Compound	Symmetry	System	Functional	Remark	Cell volume per atom [Å³ per atom]	measured
CGe$_{3}$Si$_{2}$	P3m1	-	PBEsol	-	17.9	-
Co2TaSi2	I4/mmm	-	PBEsol	-	12.4	-
C24H12Cl4N4O2S8	P-1	at 2 GPa	HSE06+D3(BJ)	-	11.4	C24H12Cl4N4O2S8 (P-1) at ambient pressure: volume 13.26 Å³/atom (293 K, diffraction)
SiTe2	I4/mcm	at 1.5 GPa	r2SCAN	-	25.9	-
CoPt$_{6}$W	Fmmm	-	r2SCAN	doubtful	14.9	-
orthorhombic BaYb2NiO5	No. 71	uniaxial [001] strain of +1.5%	PBEsol	doubtful	12.8	unstrained BaYb2NiO5 (Immm): volume 13.11 Å³/atom (diffraction)
Ga$_{2}$MgN$_{4}$Sn	Amm2	-	HSE06	-	12.6	-
NbPt$_{3}$S$_{3}$Se$_{5}$	P3m1	-	GFN1-xTB (tight binding)	doubtful: this method may have relaxed the cell to another structure than the given one	16.8	-